DFT-PBE run on Cs3KI4 (space group Pm-3m) finished: calculated band-gap energy = 3.74 eV
DFT-PBEsol run on HT-LiCoO2, at a pressure of 1.5 GPa (remark: doubtful) finished: calculated smallest valence-to-conduction band gap at the same k-point = 1.145 eV
hybrid DFT (HSE06) run on cubic KMgH3 (space group Pm-3m, #221) finished: calculated band-gap energy = 3.61 eV
DFT-PBEsol run on hexagonal SrGe2 (space group P6/mmm, #191) finished: cell volume per atom = 24.9 Å³/atom [experiment: SrGe2 (P-3m1): volume 25.11 Å³/atom (diffraction)]
DFT-PBEsol run on tetragonal Al3PAs2 (space group I-4m2, #119) finished: shear sound speed (polycrystalline) = 3.554 km s⁻¹, θ_D^el = 419.9 K
DFT-PBEsol run on cubic Cs4I3Br (space group Im-3m, #229) finished: B_0 = 13 GPa
DFT (r2SCAN) run on rhombohedral Y2HfB6 (space group R-3m, #166) (remark: doubtful: it includes the strain energy of another functional's geometry) finished: formation energy = -0.74 eV per atom
DFT-PBEsol run on ZnSe, [001] axis strained uniaxially by -2% finished: ρ = 5.377 g/cm³, ⟨d_NN⟩ = 2.438 Å, shortest bond length from Zn to its first coordination sphere = 2.438 Å, maximum distance from Zn to its first-shell neighbors = 2.438 Å, average transverse strain = 0.762 % [experiment: unstrained ZnSe (cubic, F-43m): density 5.266 g/cm³ (300 K)]